Compound & Symmetry & Method & Remark & Result & observed \\
\hline
BePO$_2$N & Cc & HSE06 & - & calculated E$_g$^dir 8.29 eV & - \\
GaReNCl$_7$ & Cm & HSE06 & - & calculated E$_g$^dir 1.73 eV & - \\
LaPt$_2$CdIn intermetallic & I$\bar{4}$m2 & r²SCAN & - & formation energy -0.85 eV atom⁻¹ & - \\
K$_2$Na$_3$Au$_5$H$_{15}$ (potassium sodium gold hydride) & C2/m & r²SCAN & - & net magnetization 0.00 μB per atom & - \\
La$_3$AlO$_6$ (lanthanum aluminum oxide) & Cmc2$_1$ & r²SCAN & - & formation energy -3.63 eV atom⁻¹ & - \\
Hg$_2$Ge$_2$O$_5$ & C2/m & HSE06 & - & calculated E$_g$^dir 3.92 eV; volumetric mass density 7.29 g/cm^3; energy relative to competing phases 71 meV/atom & - \\
Ca3GeN3 & R-3 & HSE06 & - & average volume per atom 16.1 Å³ per atom & - \\
RbNaMg$_2$F$_6$ (rubidium sodium magnesium fluoride) & P4mm & r²SCAN & - & net magnetization 0.00 μB per atom & - \\
A15 Mo3Si & Pm-3n & r²SCAN & - & formation energy -0.33 eV atom⁻¹ & formation enthalpy -116.4 kJ/mol, or -0.3016 eV/atom (298 K, Knudsen effusion) \\
LuMgPd$_2$ intermetallic & Fm$\bar{3}$m & r²SCAN & - & electrical resistivity at 300 K 8.8 uOhm cm & - \\
SrPb$_3$GeSe$_5$ & Cm & r2SCAN+rVV10 & - & hole effective mass in the heaviest direction 2.38 m_0; VB1–VB2 splitting at the VBM 0.56 eV; smallest splitting between the lowest and next conduction bands near the conduction band minimum 0.67 eV; smallest energy separation to the next band among states near the valence band maximum 0.34 eV; m*$_{max}$ (electrons and holes, all directions) 2.38 m_0 & - \\
LiAuAl2 & Fm-3m & r²SCAN & - & Fermi velocity (RMS average) 8.65 10⁵ m/s & - \\
Mg$_6$Pd intermetallic & I4/mmm & PBE & - & volumetric mass density 2.85 g/cm^3; energy relative to competing phases 33 meV/atom; cohesive energy per atom 2.02 eV atom⁻¹; density of states at the Fermi level 0.43 per eV per atom & - \\
Ca2PtTiO6 & P21/c & r²SCAN & - & electronic dielectric constant 7.13; frequency of the softest optical mode at the Brillouin-zone center 29 cm⁻¹; highest optical phonon frequency for q → 0 including the nonanalytic term 779 cm⁻¹; average polar-mode frequency ⟨ω⟩ 31 cm⁻¹ & - \\
Cu3TiSe4 & P-43m & r²SCAN & - & formation energy -0.64 eV atom⁻¹ & - \\
tetragonal LaVO4 & I41/amd & r²SCAN & - & average volume per atom 15.2 Å³ per atom & LaVO4 (P21/c): volume 13.91 Å³/atom (diffraction) \\
SrYHg$_2$ intermetallic & Fm$\bar{3}$m & r²SCAN & - & volumetric mass density 8.62 g/cm^3; energy relative to competing phases 58 meV/atom; cohesive energy per atom 2.24 eV atom⁻¹; density of states at the Fermi level 0.66 per eV per atom & - \\
Sr$_2$AsH & R$\bar{3}$m & r²SCAN & - & average volume per atom 27.7 Å³ per atom & - \\
SnI$_2$ (tin iodide) & Pnma & HSE06 & - & calculated energy band gap 2.23 eV & SnI2 (C2/m): band gap 2.4 eV \\
Bi$_2$HgSe$_2$Cl$_4$ & P2$_1$/c & HSE06 & - & calculated E$_g$^dir 3.10 eV & - \\
RbNaBe2(BO3)2 & P-3m1 & HSE06, of the electrons alone, at long wavelengths & - & linear birefringence 0.113; refractive index n 1.535 & - \\
LiF (lithium fluoride) & P6$_3$/mmc & r²SCAN & without LO-TO splitting & highest Γ-point phonon frequency 452 cm⁻¹ & LiF (Fm-3m): highest zone-centre phonon 305.2 cm⁻¹ \\
half-Heusler LiInSn & - & HSE06 & - & calculated E$_g$^dir 0.12 eV & - \\
Li$_5$H$_3$ (lithium hydride) & P$\bar{3}$m1 & r²SCAN & - & minimum principal-axis plasma energy ħω_p,min 0.63 eV; solar-weighted absorptance of a planar surface 34 %; −ε′/ε″ (633 nm) 8.92; reflectance R at λ = 633 nm 92 %; visible light transmittance of a film 10 nm thick 96 % & - \\